HSEsol+SOC predicts that a neutral Se-site vacancy (site 2 of 3) in orthorhombic HgZn5S3Se3 (Pmm2) (24 atoms/cell) has a calculated widest DOS gap near the Fermi level EF of 1.549 eV and a calculated HOMO-LUMO gap of 1.549 eV.

MACE-MPA-0 (machine-learned potential) gives RbZnP (P-6m2) a volume per atom of 27 A^3/atom.

r²SCAN+SOC gives monoclinic Hf2TaS4Se2 (C2/m) a density of states within about 0.2 eV of the Fermi energy of 0.332 states/eV per atom.

r2SCAN gives Na substituting for Mo in Mo2GaC MAX phase (P63/mmc) (1 in 16) a density of states within about 0.4 eV of the Fermi energy of 0.517 states/eV per atom.

LDA gives the (100) surface of Nb2WSi2 (P4/mbm) (9.8 Å film) (remark: doubtful: it includes the strain energy of another functional's geometry) an E_surf of 2.8 J m-2.

r²SCAN+D3(BJ) predicts that monoclinic ordered GaTe0.25Se0.25S0.5 (Cm) (remark: doubtful) has a conduction-band effective mass of 0.21 m_0.

HSE06 predicts that neutral As on the In site (site 4 of 4) in rhombohedral In6PAs5 (R3) (48 atoms/cell) has a total spin moment per cell of 0.000 μB and a largest atomic spin magnetic moment of 0.000 μB.

PBEsol gives Ag2ZnSnS4 (Pmc21) a volume per atom of 22 A^3/atom.

r²SCAN+D3(BJ) predicts that Sc5Pd4Si6 (Immm) has a density of states within about 0.4 eV of the Fermi energy of 0.289 states/eV per atom.

PBEsol gives a neutral Si vacancy (site 1 of 3) in Y2Ni3AlSi4 (P-4m2) (30-atom cell, from the pure elements) an energy of formation of 2.6 eV.

PBEsol+SOC predicts that substitutional P on the Se site (site 3 of 4) in a sheet of VPtSe4 (with 12.5% phosphorus) has a conduction band minimum below the vacuum level of 4.8 eV.

r2SCAN gives the (110) surface of CuSnSb (F-43m) (9.1 Å film) an E_surf of 0.5 J m-2.

PET-OMat-S (machine-learned potential) predicts that hexagonal TaCu2 (P6/mmm) has a c44 of 58.48 GPa, a ν_VRH of 0.277, a polycrystalline longitudinal sound velocity of 4.829 km/s, a transverse sound velocity vt of the polycrystalline aggregate of 2.680 km/s and a θD^el of 370.3 K.

HSE06 predicts that tetragonal GaAl2P2Sb (I-4m2) has a calculated widest DOS gap near the Fermi level EF of 1.629 eV and a calculated HOMO-LUMO gap of 1.629 eV.

PBEsol predicts that Rb substituting for Ba in BaAg2Sn2 (I4/mmm) (1 in 5) has a substitution energy E_sub of 1.9 eV.

PBEsol+U+SOC predicts that the (100) surface plane of tetragonal holmium vanadate (HoVO4) (I4_1/amd) (7.1 Å thick film) has a largest atomic spin magnetic moment of 3.826 μB and a largest orbital moment magnitude on any atom of 3.386 μB.

HSE06 gives Mg substituting for Na (site 1 of 2) in KNa2LaCl6 (R3) (1 in 6) a calculated widest DOS gap near the Fermi level EF of 5.537 eV, a calculated HOMO-LUMO gap of 0.890 eV, a total spin moment per cell of 1 μB and a largest atomic spin magnetic moment of 0.427 μB.

MACE-MPA-0 (machine-learned potential) predicts that a neutral Ag-site vacancy (site 1 of 5) in tetragonal ordered Ag3In0.25Al0.75 (P4/mmm) (vs. pure elements, 32 atoms/cell) has an energy of formation of 0.5 eV.

r2SCAN predicts that substitutional Sn on the In site (12-fold site) in tetragonal YbCoIn5 (P4/mmm) (on 1 of 20 sublattice sites) (remark: doubtful: the average over energy may be far from the value at the Fermi level itself, and can even change the other way) has a density of states within about 0.4 eV of the Fermi energy of 1.264 states/eV per atom.

LDA predicts that substitutional Ge on the Ga site in SC16 gallium(III) arsenide (with 12.5% germanium) has a calculated HOMO-LUMO gap of 0.000 eV.

PBEsol gives the (100) surface plane of tetragonal SrCo2PAs (I4mm) (7.6 Å thick film) an E_surf of 1.2 J m-2.

PBEsol gives the (11-20) surface of In3GaPSb3 (R3m) (4.4 Å film) a VBM depth below vacuum of 5.0 eV.

r²SCAN+SOC predicts that the (110) surface plane of orthorhombic CaY2Au2CuIn3 (Amm2) (7.1 Å thick film) (remark: doubtful: it includes the strain energy of another functional's geometry) has an E_surf of 1.2 J m-2.

r2SCAN predicts that Ni substituting for Co in Y2CoZn (Fm-3m) (1 in 8) has a lattice parameter a of 6.882 Å, an average of the 8 shortest interatomic distances from the doping site of 2.997 Å and a change in cell volume per atom of 0.312 %.

PET-OMat-S (machine-learned potential) gives a neutral Ga-site vacancy in tetragonal Sc3RhGa2 (P4/mmm) (vs. pure elements, 24 atoms/cell) (remark: doubtful: it relaxed to a cell whose proportions differ from the given one's by over 8%) an energy of formation of 1.5 eV.

HSE06 gives BaCuGe3 (I4mm) a calculated energy band gap of 0.0 eV.

PBEsol+DMFT gives substitutional Rh on the Be site in zinc-blende beryllium sulphide (F-43m) (on 1 of 27 sublattice sites) a largest long-lived d-shell local moment in the paramagnetic state of 2.104 μB and a largest equal-time local magnetic moment of any d shell of 2.251 μB.

PET-OMat-S (machine-learned potential) predicts that tetragonal Ag8P (I4/mmm) (remark: without LO-TO splitting) has a top zone-centre optical mode of 140 cm-1.

HSE06 gives the (010) surface plane of monoclinic ordered Zr0.5Ti0.5Si0.5Ge0.5 (Pm) (12.9 Å thick film) (remark: doubtful: it includes the strain energy of another functional's geometry) an E_surf of 1.7 J m-2.

PBEsol gives the (010) surface plane of orthorhombic tellurium(IV) oxide (TeO2) (Fdd2) (10.6 Å thick film) a calculated minimum direct band gap of 3.239 eV. In experiments on bulk TeO2 (alpha-TeO2 (paratellurite), P41212), the smallest direct gap is 3.79 eV (powder, diffuse reflectance spectroscopy).

r2SCAN predicts that W substituting for Mn in MnCo2Sn (Fm-3m) (1 in 8) has a substitution energy E_sub of 0.7 eV.

HISS predicts that TiWRu3Co3 (P-4m2) has a density of states within about 0.4 eV of the Fermi energy of 0.570 states/eV per atom.